double perovskite Sr2NiWO6 (I4/m): theory against experiment

Highest zone-center phonon (calculated without LO-TO splitting): calculated: r2SCAN+U 853 cm⁻¹ | experiment: 850 cm⁻¹ (powder, Raman)
Néel temperature: calculated: r2SCAN+U 35 K | experiment: 54 K (bulk material)
Curie-Weiss temperature: calculated: r2SCAN+U -54 K | experiment: -175 K (double perovskite); -92.8 K (fitted from 200 to 300 K, from the magnetic susceptibility, on a polycrystal)
Lattice constant a: calculated: r2SCAN meta-GGA 5.556 Å; DFT-LDA 5.456 Å; PBE+U 5.626 Å; GGA-PBEsol 5.517 Å | experiment: 5.564 Å (292 K, powder XRD); 5.557 Å (diffraction); 5.541 Å (1.5 K, neutron powder diffraction)
Volume: calculated: PBE+U 12.78 Å³/atom; GGA-PBEsol 12.04 Å³/atom; r2SCAN meta-GGA 12.21 Å³/atom; r2SCAN+U+rVV10 12.17 Å³/atom; PET-OMat-S (machine-learned potential) 12.79 Å³/atom; SevenNet-l3i5 (machine-learned potential) 12.8 Å³/atom; r2SCANh 12.16 Å³/atom; CHGNet 0.3.0 (machine-learned potential) 12.8 Å³/atom; GGA-PBE 12.5 Å³/atom; MACE-MPA-0 (machine-learned potential) 12.84 Å³/atom; DFT-LDA 11.67 Å³/atom; r2SCAN+U 12.29 Å³/atom | experiment: 12.22 Å³/atom (diffraction)
Lattice constant c: calculated: GGA-PBEsol 7.913 Å; PBE+U 8.074 Å; DFT-LDA 7.839 Å; r2SCAN meta-GGA 7.954 Å | experiment: 7.919 Å (powder, X-ray diffraction)
Band gap: calculated: r2SCANh 3.94 eV; r2SCAN+U 3.49 eV; r2SCAN+U+rVV10 3.46 eV; GGA-PBE 1.01 eV; rSCAN 1.96 eV; HSE06 hybrid DFT 4.31 eV; SCAN 2.19 eV; DFT-LDA 0.35 eV; r2SCAN meta-GGA 2.73 eV; LDA+U 2.79 eV; mBJ 3.21 eV; GGA-PBEsol 0.76 eV; BLYP 0.85 eV; vdW-DF-cx 0.79 eV | experiment: 3.17 eV (powder, diffuse reflectance); 3.3 eV (powder, UV-vis diffuse reflectance)